Computed values

| Formula | Space group | Case | experimental value | Functional | Remark | Result |
|---|---|---|---|---|---|---|
| ordered Ga0.75Al0.25P | P-4m2 | - | - | DFT-PBEsol | - | Debye characteristic temperature from elastic data 451.4 K |
| boron nitride | P-6m2 | biaxial ε∥ = -3%, (0001) plane | unstrained BN (P-6m2): optical gap 6.04 eV (deep-UV cryogenic micro-photoluminescence of the exciton) | HSE06@PBE | - | calculated energy gap 5.80 eV |
| hafnium platinum sulfide (HfPtS4) | P2/m | biaxial ε∥ = +2%, (100) plane | - | PBE0@PBE | - | calculated energy gap 1.75 eV |
| RbMgBi | P4/nmm | - | - | DFT-r2SCAN | - | modulus of rigidity (Hill average) 12.66 GPa; E_Hill 31.40 GPa; stiffness matrix element C11 48.54 GPa; stiffness matrix element C12 6.97 GPa; stiffness matrix element C13 11.32 GPa |
| Pb3SeTe2 | C2/m | C2/m order | - | DFT-PBEsol | - | total-energy difference E − E(ordered Immm) -4.530 meV/atom |
| GeSb2S4 | R3m | - | - | rev-vdW-DF2 | - | ρ_calc 4.524 g/cm³; avg. NN distance rNN 2.663 angstrom; a 3.870 angstrom; c-axis lattice parameter 37.74 angstrom; mean first-shell distance ⟨R⟩ for the S site 2.797 angstrom |
| scandium lutetium nitride (Sc3LuN) | Pm-3m | same cell size and shape as Sc3InN | - | DFT-PBEsol | - | density of states within about 0.2 eV of the Fermi energy 1.397 states/eV per atom |
| ordered Na3Ga0.5Al0.5F6 | R-3m | same cell size and shape as Ag6GaAlF12 | - | DFT-PBEsol | - | avg. NN distance rNN 2.009 angstrom; mean first-shell distance ⟨R⟩ for the Na site 2.830 angstrom |
| CuAu-ordered GaAlN2 | P-4m2 | - | - | DFT (LDA) | - | εs 9.0 |
| Bi5SbTe6 | P3m1 | - | - | PBE+D3(BJ) | - | a 4.402 angstrom; c-axis lattice parameter 23.86 angstrom; ρ_calc 8.014 g/cm³; avg. NN distance rNN 3.088 angstrom |
| cubic Mn3Ga | Fm-3m | - | Mn3Ga (cubic D0_3, Fm-3m): saturation moment per atom 0.133 μB (film, 300 K, on V-buffered MgO, possible atomic disorder) | DFT-PBE | not the ground state | net magnetization 0.97 Bohr magnetons per atom |
| BiAuH2F2 | R3m | - | - | SevenNet-0+D3(BJ) (machine-learned potential) | - | volume per atom 16.6 Å³ per atom |